crystal	symmetry	case	theory	remark	calculated band gap [eV]	expt.
AuSbS2	P3m1	-	DFT (PBE)	doubtful: the gap is so narrow that the bands may be crossed or inverted	0.13	-
zinc telluride	-	-	PBEsol+D3(BJ)	-	1.44	band gap 2.26 eV (cubic, 300 K)
lithium bismuthate	R-3c	with the lattice vectors of LiNbO3	HSE06@PBE	-	2.48	unstrained LiBiO3 (Pccn): optical gap 1.8 eV (diffuse reflectance)
MoSSe	P-3m1	under uniaxial strain of +1.5% in the [0001] direction	PBE0	-	1.87	MoSSe (P3m1): optical gap 1.68 eV (film, 1 layer, photoluminescence)